First-principles data

According to rigid-ion Morse (force field), NiFe2O4 (Fd-3m, no. 227) (pressurized to 5 GPa) has a V/N of 10 Å³/atom.

At the PBE level, Al7As4Sb3 (R3m, no. 160) ((0001) in-plane biaxial strain of -0.5%) shows an a-axis length of 4.183 Å, a cell parameter along the c axis of 72.34 Å, a ρ of 3.881 g/cm^3, an average nearest-neighbor distance of 2.532 Å, a distance from aluminum to the closest atom in its first coordination shell of 2.485 Å and a longest Al bond length in the first coordination shell of 2.682 Å.

In experiments on SiC (P63mc), the volume is 10.34 Å³/atom (diffraction). According to r²SCAN, wurtzite SiC (B4-type starting model) has a V/N of 10 Å³/atom.

At the PET-OMat-S (machine-learned potential) level, Ga4Al2PAs5 (Cm) shows a lowest q = 0 optical phonon frequency ν_opt (minus sign if imaginary) of 55.27 cm^-1.